r2SCAN run on Ti2TaZn (space group P4/mmm) finished: mean atoms-in-molecules (AIM) basin volume for Ti = 12.5 Å^3, mean atoms-in-molecules (AIM) basin volume for Ta = 22.7 Å^3, mean atoms-in-molecules (AIM) basin volume for Zn = 18.9 Å^3
r2SCAN+U run on BaMn2O4 (space group P21/m) finished: magnetic moment = 0.00 μB per atom
r2SCAN+rVV10 run on CsRuH2Cl8 (space group C2/m) finished: energy above the convex hull = 17 meV atom⁻¹, cohesive energy = 2.87 eV per atom, mass density = 2.79 g/cm3
r2SCAN run on MgPdZnGa2 (space group P21/m) finished: number of 4p electrons per gallium atom in filled states = 2.6, centre of gravity of the occupied Ga 4p states with respect to the Fermi energy = -3.70 eV
r2SCAN run on Mg2Rh2As (space group P4/mbm) finished: number of 4d electrons per rhodium atom in filled states = 8.6, centre of gravity of the occupied Rh 4d states with respect to the Fermi energy = -2.94 eV, number of 4s electrons per arsenic atom in filled states = 1.6, centre of gravity of the occupied As 4s states with respect to the Fermi energy = -12.63 eV, number of 4p electrons per arsenic atom in filled states = 3.8, centre of gravity of the occupied As 4p states with respect to the Fermi energy = -4.92 eV
r2SCAN run on Sr3Cu2Al7 (space group R-3m) finished: closest Cu–Al contact distance = 2.54 Å, d_NN(Al–Al) = 2.84 Å, closest Sr–Cu contact distance = 3.30 Å, closest Sr–Al contact distance = 3.36 Å
r2SCAN+U run on Cs2UBr6Cl (space group R-3) finished: volume = 40.4 A^3/atom
r2SCAN run on Ni9Al2Sb (space group P4/mmm) finished: g(E_F) = 0.48 per eV per atom
r2SCAN shifted to the HSE06 gap run on Rb2LiBiF6 (space group Fm-3m) finished: direct-transition absorption onset at α = 10 × 10⁴ cm⁻¹ = 6.75 eV, direct optical absorption coefficient α at λ = 589 nm = 0.00 per μm, theoretical maximum power conversion efficiency of a 0.5 μm thick solar cell from direct absorption = 0.0 %
r2SCAN+U run on RbMnGaF6 (space group P312) finished: formation energy = -3.00 eV per atom
r2SCAN+rVV10 run on Ba2TiAs2 (space group Ibam) finished: formation energy = -1.17 eV per atom
r2SCAN+U run on Zn3Fe8GaO16 (space group Pm) finished: electron effective mass m_n* (density of states) = 1.8 m₀, CB effective density of states at 300 K = 6e+19 cm^-3, CB1–CB2 separation within the CBM spin channel = 0.11 eV, energy of the opposite-spin conduction band minimum above the CBM = 0.13 eV, valence-band hole effective mass = 3.4 m₀, density-of-states mass m_d* for holes = 3.1 m₀
r2SCAN+rVV10 run on PuCl2F2 (space group Cmmm) finished: average partial charge on plutonium by Bader partitioning = 2.46 e, average partial charge on chlorine by Bader partitioning = -0.59 e, average partial charge on fluorine by Bader partitioning = -0.64 e
r2SCAN run on Mg3RhSn (space group Cmcm) finished: Fermi-level density of states g(E_F) in the presence of SOC = 0.40 per eV per atom
r2SCAN run on CrAl (space group Fd-3m) finished: formation energy = -0.17 eV per atom
HSE06 run on MnSn2(BO3)2 (space group C2/m) finished: magnitude of the largest Mn magnetic moment within atomic spheres = 4.26 μ_B
r2SCAN run on VCrFeSi (space group F-43m) finished: magnetic moment = 0.25 μB per atom
r2SCAN+rVV10 run on EuBi3O4Br4 (space group P4mm) finished: magnetic moment = 0.50 μB per atom
r2SCAN run on Sc2Ni6P5 (space group I4/mmm) finished: volume = 12.6 A^3/atom
r2SCAN+rVV10 run on Ba8AgBi5 (space group I-4) finished: pressure coefficient of the band gap dE_g/dP = -35.6 meV/GPa, calculated band gap volume deformation potential = 0.92 eV, calculated V(∂E_g^dir/∂V) = 1.20 eV, bulk modulus (K) = 26.0 GPa
r2SCAN+rVV10 shifted to the HSE06 gap run on Rb4ZrS4 (space group P42/nmc) finished: direct-transition absorption onset at α = 1 × 10⁴ cm⁻¹ = 4.34 eV, calculated blueshift of the absorption onset from the bandgap = 0.19 eV, direct-transition absorption onset at α = 10 × 10⁴ cm⁻¹ = 4.45 eV, direct optical absorption coefficient α at λ = 589 nm = 0.00 per μm, theoretical maximum power conversion efficiency of a 0.5 μm thick solar cell from direct absorption = 0.0 %
r2SCAN+rVV10 run on Li3GdI2Br4 (space group C2) finished: calculated smallest valence-to-conduction band separation at the same k-point = 2.64 eV, calculated E_g (with SOC) = 2.30 eV
r2SCAN run on V3W4Cr (space group P4/mmm) finished: g(E_F) = 0.51 per eV per atom
r2SCAN+rVV10 run on C10H6Br2 (space group Pnma) finished: m_e* along c = 1.7 m₀, electron effective mass along [100] = 2.5 m₀, effective mass of electrons along the crystallographic b axis = 30 m₀
HSE06 run on α-MnSO4 finished: magnitude of the largest Mn magnetic moment within atomic spheres = 4.25 μ_B [expt.: ordered moment = 4.8 μB (for Mn, 4.2 K, neutron powder diffraction)]
r2SCAN run on FeCo3 (space group P4/mmm) finished: C11 = 296 GPa, C12 = 160 GPa, C13 = 158 GPa, C33 = 293 GPa, C44 = 150 GPa, C66 = 153 GPa
r2SCAN+rVV10 run on CsRb2H3 (space group P-3m1) finished: valence-band separation E_v1 − E_v2 = 0.42 eV
r2SCAN run on Sr2PdCu6Si (space group R-3m) finished: volume = 18.6 A^3/atom
r2SCAN run on YbTi2Al20 (space group Fd-3m) finished: plasma frequency = 2.77 eV, √⟨v_F²⟩ = 3.65 ×10⁵ m/s, electrical resistivity times electron MFP = 26.8 ×10⁻¹⁶ Ω m²
r2SCAN+U run on NaNiTc2O8 (space group C2/m) finished: formation energy = -1.64 eV per atom
r2SCAN run on YScZr2Sb2 (space group I4mm) finished: optical absorption per unit volume of a small spherical particle in water between 400 and 700 nm = 17 μm²/μm³, optical absorption per unit volume of a small spherical particle in water between 700 and 1350 nm = 7.5 μm²/μm³
r2SCAN run on Ca2ZnPN (space group P21/m) finished: effective mass of electrons along the crystallographic b axis = 0.76 m₀, electron effective mass at 19° from the normal to the bc plane = 0.90 m₀, effective mass m_n* for electrons 19° away from the c axis = 1.4 m₀